First-principles data

orthorhombic ordered Sn0.5Ge0.5Se [Pmc2_1], sheet, 3-layer stack | rev-vdW-DF2 (remark: doubtful) | electron affinity: 3.50 eV
Pd | DFT-PBEsol | shear modulus (Hill average): 51.19 GPa | Young's modulus (Hill average): 141.8 GPa | elastic constant C11: 243.5 GPa | elastic constant C12: 186.0 GPa | elastic constant C44: 75.35 GPa | Poisson's ratio (Hill average): 0.385; vs measured: shear modulus = 48.3 GPa, Young's modulus = 112 GPa (fcc, 298 K), C11 = 227.1 GPa (cubic, single crystal), C12 = 176.04 GPa (single crystal, 300 K), C44 = 71.73 GPa (cubic, single crystal, 300 K), Poisson's ratio = 0.39 (polycrystal, 295 K)
FeBC [P63mc], (10-10) surface, 9.4 Å film | DFT-PBE (remark: doubtful: the cells may differ in a second way, such as a distortion that only some of them made, so their differences needn't come from the stated change) | surface energy: 1.91 J/m2
tetragonal Ta4CN2 [I4/mmm], O substituting for N (ON), 25% O doping | TPSS | density of states within about 0.4 eV of the Fermi level: 0.390 states/eV per atom
tetragonal Cu2S [P4_32_12], (001) face, film thickness 10.4 Å | DFT (r2SCAN) | surface energy: 0.54 J/m2
trigonal BeZn2S3 [P3m1], (11-20) face, film thickness 3.7 Å | HSE06@PBE | electron affinity: 2.63 eV
tetragonal CoNi2Si6 [I4/mmm], (100) face, film thickness 7.6 Å | DFT-PBE | density of states within about 0.2 eV of the Fermi level: 0.275 states/eV per atom
hexagonal TiN [P6_3/mmc], O substituting for N (ON), substitution level 1/18 | DFT-PBEsol | lattice constant a: 2.908 Å | lattice constant c: 5.077 Å | mean distance from the doped site to its 6 nearest neighbours: 2.145 Å | change in volume per atom: 0.075 %